[mBEEF] cesium potassium beryllium bromide (CsKBe2Br6) (Cm), -1.5% biaxial strain in the (100) plane: calculated band gap = 5.28 eV
[DFT-HSE06] InBN2 (P-4m2): calculated band gap = 2.00 eV
[HSEsol] rubidium thallium hafnium fluoride (RbTlHfF6) (P312): calculated band gap = 6.20 eV
[GW (G0W0@r2SCAN)] K4IClBr2 (I-4), +0.75% biaxial strain in the (001) plane: calculated band gap = 6.81 eV
[r2SCAN+D3(BJ)] Te2As2S (R-3m), at 4 GPa: calculated band gap = 0.57 eV
[DD-PBE0] 6H-silicon carbide (P6_3mc): calculated band gap = 2.92 eV; vs experimental value: band gap = 3.0 eV (6H, 300 K)
[DSH] Cd3ZnS3Se (P3m1), at 1 GPa: calculated band gap = 2.27 eV
[DFT-PBEsol] zirconium germanate (ZrGeO4) (Cmmm), -1.5% biaxial strain in the (001) plane: calculated band gap = 1.41 eV
[DFT-HSE06] Si3Ge2Sn (P3m1), -2.4% uniaxial strain along [0001], other dimensions held: calculated band gap = 0.51 eV
[DFT-HSE06] Al2Ga2Te3O3 (Cm): calculated band gap = 0.00 eV
[DFT-HSE06] sodium cadmium phosphide (NaCdP) (P6_3/mmc): calculated band gap = 0.98 eV
[DFT-HSE06] Rh-Cu compound Rh3Cu (P4/mmm), on the lattice of Ag3Cu: calculated band gap = 0.00 eV
[DFT (LDA)] rhenium gallium carbide (Re2GaC) (P6_3/mmc): calculated band gap = 0.00 eV
[DFT-HSE06] Mg-Cd-Sc-Zr compound MgCdSc8Zr2 (I4/mmm), +0.8% biaxial strain in the (110) plane: calculated band gap = 0.00 eV
[DFT-r2SCAN] P2S2Se (Immm): calculated band gap = 0.00 eV
[r2SCANh+SOC] K2SiGeH6 (Pm): calculated band gap = 2.96 eV
[DFT-HSE06] strontium magnesium germanide (Sr3MgGe2) (Pn-3m): calculated band gap = 0.00 eV
[WC] MoP (P-6m2), +1.5% shear strain between [0001] and [11-20]: calculated band gap = 0.00 eV; vs experimental value: unstrained MoP (P-6m2): band gap = 0 eV (a metal, no gap)
[MS-B86bl] yttrium zirconium phosphide (Y2ZrP3) (Fmmm): calculated band gap = 0.00 eV
[DFT-HSE06] rubidium lithium zinc fluoride (RbLiZnF6) (P312), +1.5% uniaxial strain along [0001], other dimensions held: calculated band gap = 0.00 eV
[DFT-HSE06] Cs-K-In-Pb compound CsKIn2Pb2 (P4mm), +2.25% shear strain between [100] and [001]: calculated band gap = 0.00 eV
[DFT-PBEsol] tin germanide (SnGe4) (R3m), +1.6% uniaxial strain along [0001]: calculated band gap = 0.00 eV
[LAK] Cd-Ag-Zn compound CdAgZn (P-6m2): calculated band gap = 0.00 eV
[TASK] Mg2Zn3Se5 (I4/mmm): calculated band gap = 0.60 eV